Calculated properties

We ran DFT (r2SCAN) on the Ta-Co-Ni compound Ta3Co8Ni (space group P4/mmm) and found that its largest atomic moment is 0.84 μB, its magnetisation is 0.37 T, its size of the spin polarisation at Fermi level is 89 % and its lead of parallel spins over the best other order is 17.7 meV per magnetic atom.
When Ag3CrF6 (space group C2/c) is calculated with DFT (r2SCAN) (remark: the magnetic order is undecided), the largest atomic moment is 2.40 μB, the magnetisation is 0.26 T and the lead of parallel spins over the best other order is 0.0 meV per magnetic atom.
We ran DFT (r2SCAN) on the Y-Rh-Bi compound Y5Rh2Bi (space group I4/mcm) (remark: the magnetic order is undecided) and found that its largest atomic moment is 0.04 μB, its magnetisation is 0.02 T and its size of the spin polarisation at Fermi level is 4 %.
We ran DFT (r2SCAN) on barium rhodium oxide (Ba3Rh2O9) (space group R-3c) and found that its largest atomic moment is 1.03 μB, its magnetisation is 0.00 T and its lead of parallel spins over the best other order is -73 meV per magnetic atom.
When cobalt scandium oxide (Co2Sc2O7) (space group Fd-3m) is calculated with DFT (r2SCAN) (remark: the magnetic order is undecided), the largest atomic moment is 0.91 μB, the magnetisation is 0.00 T and the lead of parallel spins over the best other order is -2 meV per magnetic atom.
We ran r2SCAN+rVV10 on Ac2TeSe (space group P4/mmm) and found that its largest atomic moment is 0.27 μB, its magnetisation is 0.13 T, its size of the spin polarisation at Fermi level is 2 % and its lead of parallel spins over the best other order is 6 meV per magnetic atom.
We ran r2SCAN+U on VAsO3 (space group Pnma) and found that its largest atomic moment is 1.60 μB, its magnetisation is 0.43 T and its lead of parallel spins over the best other order is 1 meV per magnetic atom.
When VO2(M1) (space group P21/c) is calculated with r2SCAN+U (remark: the magnetic order is undecided), the largest atomic moment is 0.82 μB, the magnetisation is 0.39 T and the lead of parallel spins over the best other order is 0.0 meV per magnetic atom.
When nickel chromium niobium oxide (Ni8CrNb15O48) (space group P1) is calculated with r2SCAN+U (remark: the magnetic order is undecided), the largest atomic moment is 1.70 μB, the magnetisation is 0.13 T and the lead of parallel spins over the best other order is -1 meV per magnetic atom.
When the Mn-Fe-Co compound MnFe3Co4 (space group R-3m) is calculated with DFT (r2SCAN), the largest atomic moment is 3.34 μB, the magnetisation is 2.40 T, the size of the spin polarisation at Fermi level is 69 % and the lead of parallel spins over the best other order is 173 meV per magnetic atom.
We ran DFT (r2SCAN) on the Co-Ni-Pt compound Co3Ni3Pt8 (space group C2/m) (remark: the magnetic order is undecided) and found that its largest atomic moment is 2.20 μB, its magnetisation is 0.70 T, its size of the spin polarisation at Fermi level is 51 % and its lead of parallel spins over the best other order is 1 meV per magnetic atom.
When strontium iridium oxide (Sr2IrO4) (space group Cmce) is calculated with SCAN, the largest atomic moment is 0.34 μB, the magnetisation is 0.00 T and the lead of parallel spins over the best other order is -21 meV per magnetic atom. In experiments on Sr2IrO4 (I41/acd), the saturation moment per atom is 0.02 μB (weak ferromagnetic moment from spin canting, approximate). In experiments on Sr2IrO4 (single-layer Ruddlesden-Popper, tetragonal, I41/acd), the ordered moment is 0.29 μB (for Ir, neutron powder diffraction).